Within MACE-MPA-0 (machine-learned potential), CdB2HfO6 (space group R-3, no. 148) is found to have a ΔHf of -2.7 eV/atom.
AlB2-type magnesium diboride was studied in PET-OMAD-S (machine-learned potential), where its volume equals 9 Å³ per atom. As measured, it has a volume of 9.68 Å³/atom (diffraction).